Calculated properties

When WC-type zirconium monosulfide (space group P6̄m2) is calculated with optB88-vdW, the volume per atom is 18.1 A^3/atom. When ZrS (P4/nmm) is measured, the volume is 19.88 Å³/atom (diffraction).
When GeSiC2 (space group R3m) (+0.8% biaxial strain in the (0001) plane) is calculated with SCAN, the m_h* (harmonic average over directions) is 0.376 m₀, the strain energy E_s is 2.007 meV per atom and the mean biaxial stress (tension positive) is 4.030 GPa.
We ran PBEsol on A15 Nb₃Ir and found that its volume per atom is 16.7 A^3/atom. Experiment gives Nb3Ir (Pm-3n) a volume of 16.89 Å³/atom (diffraction).
When cubic IrSn₂ (space group Fm3̄m) is calculated with PET-OMAD-S (machine-learned potential) (remark: without LO-TO splitting), the highest Γ-point phonon frequency is 153 cm-1.
When rhombohedral Ca₂PI (space group R3̄m) (at a pressure of 8 GPa) is calculated with PBEsol, the theoretical min. direct gap is 1.292 eV.
We ran LDA on rock-salt tantalum carbide (space group Fm3̄m) (at a pressure of 5 GPa) and found that its volume per atom is 10.7 A^3/atom. In experiments on TaC (Fm-3m) at ambient pressure, the volume is 11.04 Å³/atom (diffraction).
When rhombohedral B₂PSb (space group R3m) (+3% uniaxial deformation along [0001]) is calculated with PBE0@PBE, the theoretical min. direct gap is 2.979 eV.
When tetragonal lithium indium oxide (space group I4₁/amd) is calculated with GLLB-SC, the electron band mass is 0.35 m₀.
We ran PET-MAD-S 1.6 (machine-learned potential) on tetragonal TiNb₃ (space group P4/mmm) (remark: without LO-TO splitting) and found that its highest Γ-point phonon frequency is 221 cm-1.
We ran mBJ on YScIn2N4 (space group P4mm) and found that its electron band mass is 0.45 m₀.
We ran LDA on rhombohedral zinc silicon nitride (space group R3̄m) and found that its electron band mass is 0.43 m₀.
We ran PBEsol on tetragonal BaZn₂Si₂ (space group I4/mmm) (with the lattice vectors of BaMg₂Si₂) and found that its average nearest-neighbour interatomic distance is 2.839 Å and its ⟨d⟩ from the Zn site to its 4 NNs is 2.704 Å.
We ran PBE on rock-salt NaBr (space group Fm-3m) (remark: without LO-TO splitting) and found that its highest Γ-point phonon frequency is 122 cm-1. In the lab, NaBr (Fm-3m) shows a highest zone-centre phonon of 135 cm⁻¹ (film, far-infrared transmission).
When T2-MgAl₂C₂ ((112̄0) biaxial strain, ε = -1.6%) is calculated with PET-OMat-S (machine-learned potential), the volume per atom is 11.2 A^3/atom. In the lab, unstrained MgAl2C2 (P-3m1) shows a volume of 11.49 Å³/atom (298 K, diffraction).
We ran PBE0@PBE on cubic strontium chloride ((110) biaxial strain, ε = -1%) and found that its theoretical min. direct gap is 7.571 eV. In experiments on unstrained SrCl2 (Fm-3m), the band gap is 7.5 eV.
When B1 zirconium nitride (at a pressure of 16 GPa) is calculated with MACE-MPA-0 (machine-learned potential), the volume per atom is 11.6 A^3/atom. In experiments on ZrN (Fm-3m) at ambient pressure, the volume is 11.99 Å³/atom (diffraction).
When trigonal SrGaSiH (space group P3m1) ((0001) biaxial strain, ε = +1%) is calculated with PET-MAD-S 1.6 (machine-learned potential), the volume per atom is 18.9 A^3/atom. Measurements on unstrained SrGaSiH (P3m1) find a volume of 19.00 Å³/atom (diffraction).
When Al (space group Fm-3m) (-1% uniaxial strain along [001]) is calculated with PBE, the N(E) within ~0.2 eV of E_F is 0.408 states/eV per atom, the Fermi-surface average of v_F is 14.32 10⁵ m/s, the ħω_p (directional average) is 12.41 eV, the ħω_p,ab is 12.46 eV, the Drude ħω_p (c-axis component) is 12.32 eV and the ρ × λ (directional average) is 5.079 10⁻¹⁶ Ω m². In experiments on unstrained Al (Fm-3m), the plasma energy is 15.2 eV (from fit of measured dielectric function to free-electron model, optical), the plasma energy is 14.9 eV, the plasma energy is 14.76 eV (Drude parameter) and the product of resistivity and mean free path is 7.6 10⁻¹⁶ Ω m² (single crystal, by Fuchs' model, residual resistivity against thickness).
When tetragonal Ta₂HfC₃ (space group I4/mmm) is calculated with PBEsol, the intrinsic resistivity at 300 K is 17.9 μΩ·cm.
We ran r2SCAN+rVV10 on α-tin (at a pressure of 2 GPa) and found that its N(E) within ~0.2 eV of E_F is 0.017 states/eV per atom.
When cubic WRu₂In (space group Fm3̄m) is calculated with PBE, the formation energy is 0.16 eV/atom.
We ran MACE-MPA-0+D3(BJ) (machine-learned potential) on trigonal GaBP₂ (space group P3m1) and found that its incompressibility is 107 GPa.
We ran PBE on MgZnTe2 (space group P-4m2) and found that its theoretical min. direct gap is 1.508 eV.
When trigonal SrCu₂Sb₂ (space group P3̄m1) is calculated with r2SCAN, the volume per atom is 24.7 A^3/atom.